rhombohedral VFe₄AlSi₂ (space group R3m), -2.4% uniaxial strain along [0001] by r2SCAN meta-GGA → atomic volume 10.6 A^3/atom
orthorhombic carbon diselenide (space group Pnma) by DFT (PBEsol) (remark: doubtful: it includes the strain energy of another functional's geometry) → E_f 0.83 eV/atom
SnGeS₃, 2D form, +3% biaxial strain in its plane by HSE06@PBE → calculated minimum vertical band gap 2.778 eV
MoRu4Cu (space group I422), on the lattice of MoCo4Cu by r2SCAN meta-GGA → calculated E_g 0.00 eV
cubic TaMnCoAl (space group F-43m) by HSE03 → calculated E_g 1.27 eV
orthorhombic aluminium tetraoxycarbide (space group Cmc2₁) by r2SCAN meta-GGA → distance from carbon to the furthest atom in its first coordination sphere 1.954 Å
tetragonal K₂VFCl₄ (space group P4/mmm) by HSE06 hybrid DFT → maximum local spin moment 1.905 μ_B
tetragonal ZrCoZn₅ (space group P4/mmm), -2.4% biaxial strain in the (001) plane, other dimensions held by DFT (PBEsol) → electronic DOS in a window of about ±0.2 eV centered on the Fermi energy 0.673 states/eV per atom, E_strained − E_unstrained 14.06 meV atom⁻¹, average in-plane stress (tensile positive) -6.160 GPa
monoclinic CoI₃ (space group C2/m), +1.6% uniaxial strain along [010], other dimensions held by DFT-LDA → hole effective mass (harmonic mean over directions) 1.332 m₀, E_strained − E_unstrained 1.712 meV atom⁻¹, uniaxial stress σ (positive in tension) 1.200 GPa
Ba3ZnSe4 (space group R-3c) by r2SCAN meta-GGA → electron band mass 0.86 m₀
orthorhombic CuAg₃Mo₂Te₈ (space group F222), -1% biaxial strain in the (010) plane by rev-vdW-DF2 → calculated E_g 0.00 eV
tetragonal BaIrRhP₂ (space group I-4m2) by optB88-vdW → atomic volume 20.2 A^3/atom
orthorhombic WTeO₆ (space group Cmmm), +1.6% biaxial strain in the (100) plane, other dimensions held by DFT (PBEsol) (remark: doubtful) → hole effective mass (harmonic mean over directions) 1.697 m₀
orthorhombic W₂Ru₅Co (space group Amm2) by HSE06 hybrid DFT → min. optical phonon freq. at Γ (imag. as negative) 101.5 1/cm
tetragonal MgAu₅Hg₂ (space group I4/mmm) by PET-MAD-S 1.6 (machine-learned potential) → elastic stiffness coefficient c11 112.8 GPa, elastic stiffness coefficient c12 93.32 GPa, elastic stiffness coefficient c13 84.74 GPa, elastic stiffness coefficient c33 94.01 GPa, elastic stiffness coefficient c44 -2.44 GPa
Ga2SeS (space group Cm), -1% uniaxial strain along [100] by GW (G0W0 from PBEsol) (remark: doubtful: the step to a band edge, which was taken from another method's bands, may not hold here) → calculated E_g 2.05 eV
B2 PdCu (space group Pm-3m) by AM05 (remark: doubtful: the average over energy may be far from the value at the Fermi level itself, and can even change the other way) → electronic DOS in a window of about ±0.2 eV centered on the Fermi energy 0.976 states/eV per atom
tetragonal Cu₉In₂Ge (space group P4/mmm), +1% biaxial strain in the (110) plane by DFT-LDA → electronic DOS in a window of about ±0.4 eV centered on the Fermi energy 0.297 states/eV per atom, E_strained − E_unstrained 1.959 meV atom⁻¹, average in-plane stress (tensile positive) 2.429 GPa
tetragonal TaPd (space group P4/nmm) by RPA@r2SCAN → E_f -0.39 eV/atom
trigonal Pt₂Tl₃ (space group P-3m1) by AM05 → atomic volume 21.9 A^3/atom
monoclinic Cs₂Rb₂Hg₂PAs (space group Pm) by optB86b-vdW → electronic DOS in a window of about ±0.2 eV centered on the Fermi energy 0.218 states/eV per atom
tetragonal diiron carbide (space group I4/mcm), at 4 GPa by DFT (PBEsol) → electronic DOS in a window of about ±0.2 eV centered on the Fermi energy 0.931 states/eV per atom, spin polarisation in the vicinity of the Fermi level -26.85 %, maximum local spin moment 1.584 μ_B, MAE (positive for easy axis) -0.008 meV atom⁻¹, MCA energy density (+ easy axis, − easy plane) -0.147 MJ/m³, μ_orb of the most magnetic element 0.024 μ_B
tetragonal niobium(IV) oxide (space group I4₁/amd) by PET-OMat-S (machine-learned potential) → atomic volume 12.4 A^3/atom; vs expt.: NbO2 (I41/a): volume = 11.72 Å³/atom (diffraction)
hexagonal CrV₂WN₄ (space group P-6m2), -3% uniaxial strain along [0001] by DFT (PBEsol) → atomic volume 8.6 A^3/atom